Calculated properties

compound; symmetry; system; method; remark; result; lab value
Al0.8Zr0.2O1.37N0.15 deposited on GaN; -; -; r²SCAN; a learned potential made the glass; "volumetric mass density of the gate dielectric 3.585 g cm⁻³; high-frequency dielectric constant of the insulator 3.282"; -
BaMgIr; P4/nmm; -; r²SCAN; -; electric field gradient Vzz at Ir -7.14 ×10²¹ V/m²; -
titanium palladium phosphide TiPdP; No. 189; -; r2SCAN + SOC; -; "orbital magnetic moment of titanium with spins along c 0.002 μB; orbital moment μL of Ti for spins parallel to the a axis 0.002 μB"; -
lanthanum scandium oxide LaScO3; No. 167; -; GW (G₀W₀@r2SCAN); -; calculated VBM–CBM gap 6.31 eV; LaScO3 (Pnma): band gap 6.0 eV (onset of optical conductivity)
scandium gold carbide Sc3AuC; No. 140; 197Au Mössbauer parameters; r²SCAN; -; "Au quadrupole splitting -0.57 mm/s; electric field gradient Vzz at Au -5.37 ×10²¹ V/m²; gold electric field gradient (EFG) asymmetry parameter 0.00"; -
TlPm(SO4)2; No. 12; -; HSE; 4f levels left out; "calculated band gap with SOC 6.32 eV; calculated Eg^dir (with SOC) 6.40 eV"; -
cerium iron carbide Ce2Fe17C3; No. 166; -; r2SCAN + SOC; -; "orbital magnetic moment of carbon with spins along c -0.006 μB; orbital moment μL of C for spins parallel to the a axis -0.006 μB"; -
actinium titanium vanadium sulfide Ac2TiVS6; No. 14; -; r2SCAN + SOC; -; "orbital moment per Ti atom for M ∥ [0.81 0 1] -0.005 μB; orbital moment per V atom for M ∥ [0.81 0 1] -0.025 μB"; -